formula, symmetry, theory, result, experiment
NaUVO6, Cmcm, "r²SCAN, of the electrons alone, at long wavelengths", birefringence 0.556; refr. index 1.990, -
BaLiP, "P-6m2, no. 187", "r²SCAN, of the electrons alone, at long wavelengths", birefringence 0.402; refr. index 2.775, -
Sr-celsian (strontium aluminosilicate), "C2/c, no. 15", "r²SCAN, of the electrons alone, at long wavelengths", birefringence 0.013; refr. index 1.586, "refractive index = 1.5871 (at 589 nm, greatest principal value, immersion)"
HfS2 (hafnium(IV) sulfide), "Pnma, no. 62", "r²SCAN, of the electrons alone, at long wavelengths", birefringence 0.470; refr. index 2.869, HfS2 (P-3m1): refractive index = 2.49
CsNaP2Pd, "Cmcm, no. 63", "r²SCAN, of the electrons alone, at long wavelengths", birefringence 0.886; refr. index 2.745, -
BeF5Ga, "C2/c, no. 15", "r²SCAN, of the electrons alone, at long wavelengths", birefringence 0.016; refr. index 1.403, -
ZnC2N3, P-1, "r²SCAN, of the electrons alone", birefringence 0.554; refr. index 1.915, -
HgWO4 (mercuric tungstate), "C2/c, no. 15", "r²SCAN, of the electrons alone", birefringence 0.272; refr. index 2.182, -
RbSbS2, C2/c, "r²SCAN, of the electrons alone, at long wavelengths", birefringence 0.750, -
orthorhombic thallium monofluoride, "Pbcm, no. 57", "r²SCAN, of the electrons alone", birefringence 0.055; refr. index 2.110, refractive index = 2.055 (at 589 nm)
K2S2 (dipotassium disulfide), "P-62m, no. 189", "r²SCAN, of the electrons alone, at long wavelengths", birefringence 0.226; refr. index 1.734, -
CdGeTe4Tl2, "I-42m, no. 121", "r²SCAN, of the electrons alone, at long wavelengths", birefringence 0.088; refr. index 3.460, -